Formula & Symmetry & Method & Volume per atom [A^3/atom] & experiment \\
\hline
CsCl-type CsAu & Pm-3m & LDA & 33.4 & volume = 38.71 Å³/atom (diffraction) \\
orthorhombic GeSiO$_4$ & Cmmm & PBEsol & 8.6 & - \\